Computed values

Within LDA, YZr2Rh4Zn (R-3m) (remark: doubtful: it includes the strain energy of another functional's geometry) is found to have an enthalpy of formation of -0.74 eV atom⁻¹.
YN$_{2}$ (Fm$\bar{3}$m) was studied in r²SCAN (remark: doubtful: the cell is unstable against strain in DFT), where its C$_{11}$ equals -27.71 GPa, its C$_{12}$ equals 214.9 GPa and its C$_{44}$ equals 53.49 GPa.
C40H60N2O6 (P-1) (at 1 GPa) was studied in optB86b-vdW, where its calculated band-gap energy equals 1.20 eV. When C40H60N2O6 (P-1) is measured, the optical gap is 1.91 eV (film, optical absorption).
B$_{5}$PAs$_{3}$Sb (R3m) (+3% biaxial strain in the (10-10) plane) was studied in HSE06, where its calculated min. direct gap equals 2.039 eV, its elastic strain energy equals 26.60 meV/atom and its average of the two in-plane principal stresses (tension taken as positive) equals 9.657 GPa.